Computed values

Ni6CoHf2 [C2/m], (001)-oriented surface, 17.8 Å film by HSE => total magnetic moment per atom 0.38 Bohr magnetons per atom
Ni3Rh2 [Immm], (001)-oriented surface, 6.4 Å film by r²SCAN+rVV10 => total magnetic moment per atom 1.02 Bohr magnetons per atom
NbMoAl6 [C2/m] by GGA-PBEsol => total magnetic moment per atom 0.06 Bohr magnetons per atom
Co2Ag [P-3m1], (10-11) surface, 8.9 Å film by r²SCAN => total magnetic moment per atom 1.26 Bohr magnetons per atom
Co2Cu3Al2 [R3m], (11-20) surface, 5.2 Å film by GGA-PBEsol => total magnetic moment per atom 0.41 Bohr magnetons per atom
Zn3Ni4Mn2 [C2/m], (001)-oriented surface, 22.1 Å film by HSE => total magnetic moment per atom 1.05 Bohr magnetons per atom
HoOH [F-43m], (110)-oriented surface, 9.2 Å film by GGA-PBEsol => total magnetic moment per atom 1.33 Bohr magnetons per atom
Hf2Te, (100) thin film, about 8 Å thick, with Ti for the outermost Hf by HISS => total magnetic moment per atom 0.40 Bohr magnetons per atom
RuTlCs2F6 [Fm-3m], (110)-oriented surface, 9.8 Å film by r²SCAN => total magnetic moment per atom 0.10 Bohr magnetons per atom
Co3MnSc2 [P-3m1] by r²SCAN => total magnetic moment per atom 0.79 Bohr magnetons per atom
Ni2Fe [I4/mmm] by r²SCAN+rVV10 => total magnetic moment per atom 1.38 Bohr magnetons per atom [experiment: Ni2Fe (alloy, Fm-3m): saturation moment per atom = 1.444 μB (2 K, SQUID)]
Pt2CoFe [Pmmm], (110)-oriented surface, 6.5 Å film by GGA-PBEsol => total magnetic moment per atom 1.43 Bohr magnetons per atom
Fe5Pb [P2/m] by SOGGA => total magnetic moment per atom 1.88 Bohr magnetons per atom
GaCoIrSc [F-43m], (110)-oriented surface, 10.7 Å film by BEEF-vdW => total magnetic moment per atom 0.08 Bohr magnetons per atom
Ni3Pt2Co2 [C2/m], (100)-oriented surface, 8.0 Å film by BEEF-vdW => total magnetic moment per atom 0.95 Bohr magnetons per atom
ULi3O4 [I4/mmm], (100)-oriented surface, 4.4 Å film by TASK => total magnetic moment per atom 0.12 Bohr magnetons per atom
AlCu2Co, (11-20) thin film, about 8 Å thick, with In for the outermost Al by GGA-PBEsol => total magnetic moment per atom 0.32 Bohr magnetons per atom
TiRhCoSn [F-43m], (110) surface, 4.4 Å film by GGA-PBEsol (remark: not the ground state) => total magnetic moment per atom 0.00 Bohr magnetons per atom
Cs2KNiF6 [Fm-3m] by r²SCAN (remark: doubtful: the run may have ended in a false, metastable or unconverged electronic or spin state) => total magnetic moment per atom 0.30 Bohr magnetons per atom
Ni5Pt6P [Immm] by r²SCAN+rVV10 => total magnetic moment per atom 0.46 Bohr magnetons per atom
Co2NbMg [Fm-3m] by rVV10+SOC => total magnetic moment per atom 0.26 Bohr magnetons per atom
Ni12Co5FeMn2 [Pm] by GGA-PBEsol => total magnetic moment per atom 1.23 Bohr magnetons per atom
Ni2V2Ba2AsP3 [C2] by r²SCAN => total magnetic moment per atom 0.21 Bohr magnetons per atom
Al2NiTb [Cmcm], (001)-oriented surface, 6.8 Å film by GGA-PBEsol => total magnetic moment per atom 1.48 Bohr magnetons per atom
MnUBa2S5O [I4mm] by optB88-vdW+U => total magnetic moment per atom 0.50 Bohr magnetons per atom
TaCrC2 [P4/mmm] by r²SCAN => total magnetic moment per atom 0.61 Bohr magnetons per atom
CoFe4Mn3 [Pmm2] by GGA-PBEsol (remark: doubtful) => total magnetic moment per atom 0.06 Bohr magnetons per atom
Ir4Co [R-3m], (0001) surface, 10.8 Å film by r²SCAN => total magnetic moment per atom 0.41 Bohr magnetons per atom
NdRbS2 [R-3m] by GGA-PBEsol => total magnetic moment per atom 0.75 Bohr magnetons per atom
Ti4Cu5Ag [Cmmm] by HSE => total magnetic moment per atom 0.34 Bohr magnetons per atom
ZnMn2C [R-3m], (11-20)-oriented surface, 4.2 Å film by HSE => total magnetic moment per atom 1.62 Bohr magnetons per atom
HgCuO2 [C2/m], (010)-oriented surface, 6.0 Å film by GGA-PBEsol => total magnetic moment per atom 0.00 Bohr magnetons per atom